Calculated properties

Calculations on perovskite KZnF3 (Pm-3m) with DFT (r2SCAN) yield a volume of 13.2 Å³ per atom. Experiment gives it a volume of 13.29 Å³/atom (diffraction). Calculations on MnNiRhSn (F-43m) with DFT (r2SCAN) yield a highest magnetic moment on any atom of 3.97 Bohr magnetons, a magnetization of 0.99 T, an absolute DOS spin polarization at EF of 56 % and an energetic preference for ferromagnetism over the lowest-lying alternative ordering of 38.7 meV per magnetic atom. When MnNiRhSn (L2_1 Heusler, Fm-3m) is measured, the saturation moment per atom is 1.01 μB. Calculations on zhangpeishanite (BaClF) with DFT (r2SCAN) yield a bulk modulus B0 of 47 GPa. Measurements on it find a bulk modulus of 62 GPa. With DFT (r2SCAN), we obtain for Zr2TcAl3 (P63/mmc) a shear modulus G of 90 GPa and an elastic modulus (E) of 224 GPa.